## Mg2CuAlSe4 (space group I-42m, No. 121)
r2SCAN meta-GGA results
calculated lowest direct bandgap: 1.936 eV

## KHO (space group Cmc2_1, No. 36)
PBEsol+SOC results
average volume per atom: 13 Å^3/atom
experimental value: KHO (P21/c): volume 14.04 Å³/atom (diffraction)